Q: What does MACE-MPA-0 (machine-learned potential) give for CoNi<sub>2</sub>Ru (P3m1)?
A: The B<sub>0</sub> is 208 GPa.

Task: estimate the GGA-PBEsol result for Pt2Pd2GeSi3 (Pm) (-3.6% uniaxial strain along [100], other dimensions held).
Answer: density of states within about 0.2 eV of the Fermi energy 0.254 states/eV per atom, energy difference ΔE with respect to the unstrained lattice 18.16 meV per atom and uniaxial tensile stress (negative in compression) -11.28 GPa

Q: What does GW (G0W0@PBEsol) give for GaAl3P2As2 (P3m1)?
A: The calculated energy band gap is 1.93 eV.

Q: What does GGA-PBE give for bcc arsenic (0.5 GPa)?
A: The cell volume per atom is 18.9 Å3/atom.
As measured, As (R-3m) at ambient pressure has a volume of 21.52 Å³/atom (299 K, diffraction).

Q: What does LDA give for Zr4Cr2C3N3 (P4mm) (spins alternating (100) planes) (remark: doubtful: the run may have ended in a false, metastable or unconverged electronic or spin state)?
A: The density of states within about 0.4 eV of the Fermi energy is 0.745 states/eV per atom and the maximum local spin moment is 0.000 μB.

Task: estimate the GGA-PBE result for TiNbCN (R3m).
Answer: cell volume per atom 10.5 Å3/atom

Q: What does SevenNet-l3i5 (machine-learned potential) give for 15R-zinc(II) sulfide?
A: The cell volume per atom is 20.3 Å3/atom.
Measurements on it find a volume of 19.85 Å³/atom (15-layer polytype, diffraction).

Task: estimate the Vashishta (force field) result for zinc-blende InP (F-43m) (+1% uniaxial strain along [111]).
Answer: energy difference ΔE with respect to the unstrained lattice 0.752 meV per atom and uniaxial tensile stress (negative in compression) 0.961 GPa